First-principles data

NbWO5 [I4mm], at 1.5 GPa; DFT-PBEsol; cell length a: 5.235 Å; lattice constant c: 9.252 Å; density: 4.672 g/cm³; average nearest-neighbor distance: 1.867 Å; minimum first-shell distance around Nb: 1.893 Å; maximum first-shell Nb–neighbour separation r_max: 1.930 Å
antiperovskite Ca3NBi; DFT-PBEsol; cell length a: 4.853 Å; density: 4.987 g/cm³; average nearest-neighbor distance: 2.627 Å [expt.: a = 4.888 Å (powder X-ray diffraction)]